Q: What does r2SCAN meta-GGA give for the (104) PdCuS<sub>2</sub> surface (#131)?
A: The WF is 5.4 eV.

Q: What does derived from HSE06, and from the study of self-trapping (r²SCAN, with the carrier's self-interaction removed), with any spin-orbit correction give for pseudobrookite-type TiGa<sub>2</sub>O<sub>5</sub>?
A: The theoretical band gap (including any spin-orbit correction) minus the self-trapped hole level depth is 2.78 eV.

Task: estimate the r²SCAN+rVV10 result for K<sub>4</sub>OBr<sub>2</sub> (#139).
Answer: average volume per atom 30 Å³/atom
Measurements on it find a volume of 31.25 Å³/atom (diffraction).

Q: What does r²SCAN+rVV10 give for a neutral selenium monovacancy (V<sub>Se</sub>) in ScAgSe<sub>2</sub> (#19) (at the Se-rich extreme)?
A: The formation energy E<sub>f</sub> is 2.3 eV.

Task: estimate the r2SCAN meta-GGA result for Ba4Ir3O10 (Cmce) (remark: the magnetic order is undecided).
Answer: max. atomic moment 0.21 μ_B, μ_0M_s 0.05 T, abs((N_↑ − N_↓)/(N_↑ + N_↓)) at E<sub>F</sub> 97 % and ferromagnetic stabilization energy relative to the lowest competing magnetic order 0.0 meV per magnetic atom

Task: estimate the r2SCAN meta-GGA result for In<sub>2</sub>CdAc (#62).
Answer: theoretical band-gap energy 0.0 eV

Task: estimate the r2SCAN meta-GGA result for Ga<sub>2</sub>FeHf<sub>6</sub> (#189).
Answer: E<sub>f</sub> -0.3 eV/atom

Task: estimate the r2SCAN meta-GGA result for the (211) Zn<sub>4</sub>Pt<sub>2</sub>La surface (#136).
Answer: surface formation energy 1.2 J/m^2

Task: estimate the r2SCAN meta-GGA result for defect chalcopyrite zinc indium telluride.
Answer: E<sub>f</sub> -0.5 eV/atom

Task: estimate the r2SCAN meta-GGA result for FeSi-type RuSi (P213).
Answer: shear modulus G 114 GPa and Young's modulus 291 GPa

Q: What does HSE06 hybrid DFT give for RbSb2Se4 (P-1)?
A: The theoretical E<sub>g</sub> (direct) is 1.98 eV.

Task: estimate the HSE06 hybrid DFT result for Ta<sub>16</sub>Sc<sub>15</sub>LaO<sub>64</sub> (#5).
Answer: theoretical band-gap energy 5.8 eV

Q: What does DFT (PBEsol) give for the (11-20) WC-type vanadium nitride surface?
A: The WF is 4.2 eV.
Experimentally, VN (Fm-3m) has a work function of 3.56 eV.

Q: What does the study of a defect (r²SCAN+rVV10, against HSE06's band edges, with one trapped carrier's self-interaction removed) give for Na on Mg's site in Mg3ZnTe4 (P-43m)?
A: The mid-gap defect formation energy in the most favourable chemical-potential limit is 0.50 eV.

Q: What does r²SCAN+U+rVV10 give for the (010) Mo<sub>2</sub>LiO<sub>4</sub> surface (#74)?
A: The surface formation energy is 1.5 J/m^2.

Task: estimate the derived from r²SCAN, and from the RPA on the lowest face (on RPBE's orbitals, with r²SCAN's relaxation) result for Zr<sub>3</sub>ScSb<sub>2</sub> (#107).
Answer: shear modulus × atomic spacing / surface energy (RPA) 9.6